1. K2CdSnBi2 in P3m1: DFT-r2SCAN single-crystal elastic constant C11 39.24 GPa, single-crystal elastic constant C12 18.72 GPa, single-crystal elastic constant C13 8.26 GPa, single-crystal elastic constant C33 25.03 GPa, single-crystal elastic constant C44 -0.72 GPa
2. PdCs2Se2 in Immm, orthorhombic: Hartree-Fock calculated minimum direct band gap 8.476 eV
3. In2ScYN4 in R-3m, rhombohedral: DFT-PBEsol static dielectric constant κ 43.5
4. In3Sc6CdMg2 in C2/m, monoclinic: DFT-PBEsol (remark: doubtful: the cell and its end members may not have kept one structure) mixing energy relative to MgSc2In and CdSc2In in the P4/mmm structure 5.914 meV per atom
5. AlPOSe3 in P1: DFT-PBEsol calculated VBM–CBM gap 1.85 eV
6. SnZnSeTe in Pm: PET-OMAD-S (machine-learned potential) cell volume per atom 27.8 Å³ per atom
7. Ag3SbO4 in P-43n, cubic: TM E_f -0.59 eV/atom
8. Ir2P2TeS in P2_1, monoclinic: DFT-r2SCAN electron effective mass m* 0.66 m_0
9. Mg2ZnCo2O5 in Imm2: DFT-r2SCAN E_f -1.88 eV/atom
10. KVF2Cl2 in P4/mmm: DFT-HSE06 maximum local spin moment 1.862 μ_B
11. 2H-tantalum disulfide in P6_3/mmc, hexagonal, -1.5% uniaxial strain along [11-20]: HSE06+D3(BJ) average DOS within approximately ±0.2 eV of the Fermi level 0.588 states/eV per atom, strain energy 2.580 meV per atom, longitudinal stress in uniaxial tension (+) or compression (−) -3.170 GPa
12. Ag2Te in Cmcm: DFT-PBEsol B_0 31 GPa; vs measured: Ag2Te (monoclinic beta-Ag2Te, P21/c): bulk modulus = 66.48 GPa (powder, 300 K, high-pressure XRD)
13. Pb2CsF5 in I4/mmm, tetragonal, +0.8% uniaxial strain along [100]: DFT-r2SCAN cell volume per atom 19.4 Å³ per atom
14. ZnCd2BeTe4 in R3m, rhombohedral: PET-MAD-S 1.6 (machine-learned potential) (remark: without LO-TO splitting) top zone-centre optical mode 465 cm-1
15. ZnNi2Sc3 in P4/mmm, tetragonal: MS-PBEl E_f -0.45 eV/atom
16. Cu2RhTi in P4/mmm, tetragonal: DFT-PBEsol bulk resistivity at room temperature 37.6 μΩ-cm